Computed values

According to DFT-PBEsol, the point defect Ge_P (next to 1 Al and 3 Ga) in Al1 Ga1 P2 (space group R3m, No. 160) (substitution level 1/14) has a lattice constant a of 3.861 Å, a lattice constant c of 19.06 Å, a mean distance from the doped site to its 4 nearest neighbours of 2.420 Å and a change in volume per atom of 1.028 %. At the DFT-r2SCAN level, In substituting for Pb (site 1 of 3) in Sn2Pb3SSe4 (space group Cm) (16.7% In) shows a lattice constant a of 13.50 Å, a lattice constant b of 6.054 Å, a lattice constant c of 9.591 Å, a mean distance from the doped site to its 6 nearest neighbours of 2.991 Å and a change in volume per atom of -2.192 %. According to DFT-r2SCAN, Mg3 P4 Sb2 (space group P-43m, No. 215) has a lattice constant a of 6.127 Å. According to DFT-PBEsol, InAl2Sb3 (space group P3m1) has a lattice constant a of 4.430 Å and a lattice constant c of 21.89 Å. According to DFT-PBEsol, a sheet of GeCrTe3 has a lattice constant a of 6.788 Å and a height between the outermost atoms of 3.396 Å. At the DFT-PBEsol level, the point defect Ge_N (site 1 of 4) in N3 Sc2 Y1 (space group P2/m, No. 10) (with 8.33% germanium) shows a lattice constant a of 5.717 Å, a lattice constant b of 3.309 Å, a lattice constant c of 8.187 Å, a mean distance from the doped site to its 6 nearest neighbours of 2.537 Å and a change in volume per atom of 5.496 %. At the DFT-r2SCAN level, MgCr2O4 (space group I41/amd) shows a lattice constant a of 5.921 Å and a lattice constant c of 8.250 Å. In the lab, MgCr2O4 (I41/amd) shows a = 5.896, c = 8.321 Å (10 K, high-resolution neutron powder diffraction). At the DFT-PBEsol level, As2 Ga2 Sc1 Ta1 (space group F222, No. 22) shows a lattice constant a of 5.085 Å, a lattice constant b of 8.753 Å, a lattice constant c of 8.966 Å, a density of 8.574 g/cm³, a mean distance to the nearest neighbour of 2.670 Å and a shortest distance between two atoms of 2.662 Å. At the DFT-PBE level, the point defect C_N (next to 1 Ge and 2 Si) in Ge1 N8 Si5 (space group I-4, No. 82) (substitution level 1/16) shows a lattice constant a of 6.562 Å, a lattice constant c of 6.609 Å, a mean distance from the doped site to its 3 nearest neighbours of 1.845 Å and a change in volume per atom of 1.160 %. According to PBE+D3(BJ), the point defect Cr_W (next to 6 Se) in S1 Se1 W1 (space group P-6m2, No. 187) (substitution level 1/12) (remark: doubtful) has a lattice constant a of 3.208 Å, a lattice constant c of 24.89 Å, a mean distance from the doped site to its 6 nearest neighbours of 2.440 Å and a change in volume per atom of -0.708 %. According to DFT-r2SCAN, ZrAl3 (zirconium trialuminide) (space group C2/m, No. 12) has a lattice constant a of 5.650 Å, a lattice constant b of 5.652 Å and a lattice constant c of 9.069 Å. According to DFT-PBEsol, Fe1 O6 Pb2 Ta1 (space group Fm-3m, No. 225) has a lattice constant a of 7.978 Å. At the DFT-PBEsol level, Co substituting for Ru (site 1 of 2) in β-RuP4 (space group P-1) (1 in 6) shows a lattice constant a of 4.696 Å, a lattice constant b of 7.058 Å, a lattice constant c of 7.489 Å, a mean distance from the doped site to its 6 nearest neighbours of 2.297 Å and a change in volume per atom of -1.130 %. According to DFT-PBEsol, N4 Nb3 Ta1 (space group Pmm2, No. 25) has a lattice constant a of 2.932 Å, a lattice constant b of 5.723 Å and a lattice constant c of 5.078 Å. At the DFT (LDA) level, the point defect Mg_Ga (site 2 of 2) in Al1 As3 Ga1 In1 (space group Cm, No. 8) (substitution level 1/6) shows a lattice constant a of 15.14 Å, a lattice constant b of 4.045 Å, a lattice constant c of 9.757 Å, a mean distance from the doped site to its 4 nearest neighbours of 2.535 Å and a change in volume per atom of 0.791 %. At the DFT-PBEsol level, the point defect Se_Sb in Al1 As1 Ga1 Sb1 (space group Pmm2, No. 25) (with 12.5% selenium) shows a lattice constant a of 4.207 Å, a lattice constant b of 4.137 Å, a lattice constant c of 5.895 Å, a mean distance from the doped site to its 4 nearest neighbours of 2.576 Å and a change in volume per atom of -0.560 %. According to DFT-PBE, the point defect La_Mg in Mg1 O2 Zn1 (space group P3m1, No. 156) ((0001)-oriented, in-plane biaxial strain of -1%, 1 of 9 sites doped) has a lattice constant a of 3.267 Å, a lattice constant c of 5.400 Å, a mean distance from the doped site to its 4 nearest neighbours of 2.264 Å and a change in volume per atom of 2.674 %. According to DFT-PBE, Nb1 Ti3 (space group I4/mmm, No. 139) has a lattice constant a of 3.984 Å, a lattice constant c of 8.844 Å, a density of 5.594 g/cm³, a mean distance to the nearest neighbour of 2.817 Å and a shortest distance between two atoms of 2.817 Å. According to DFT-PBEsol, Al1 Cu1 Ni1 (space group P3m1, No. 156) has a lattice constant a of 2.642 Å and a lattice constant c of 5.957 Å. According to DFT-PBEsol, Cs1 Ga1 O6 Re2 (space group P4/mmm, No. 123) has a lattice constant a of 5.929 Å and a lattice constant c of 3.792 Å. According to DFT-PBE, N substituting for C (next to 2 Mo, 1 Nb and 3 Zr) in Zr2NbMoC4 (space group P-1) (1 in 16) has a lattice constant a of 3.224 Å, a lattice constant b of 5.556 Å, a lattice constant c of 5.594 Å, a mean distance from the doped site to its 6 nearest neighbours of 2.331 Å and a change in volume per atom of 0.023 %. At the PBE+D3(BJ) level, Bi1 S3 Sb1 (space group R3m, No. 160) shows a lattice constant a of 3.946 Å, a lattice constant c of 27.29 Å, a density of 5.780 g/cm³, a mean distance to the nearest neighbour of 2.735 Å and a mean spacing of the layers of 9.095 Å. At the DFT-PBE level, the point defect F_O (site 2 of 4) in Hf1 O8 Ti3 (space group P2/m, No. 10) (with 12.5% fluorine) shows a lattice constant a of 4.749 Å, a lattice constant b of 3.054 Å, a lattice constant c of 9.469 Å, a mean distance from the doped site to its 3 nearest neighbours of 2.167 Å and a change in volume per atom of 2.682 %. At the DFT-PBEsol level, In6P3As2Sb (space group P1) shows a lattice constant a of 4.280 Å, a lattice constant b of 7.421 Å and a lattice constant c of 11.32 Å.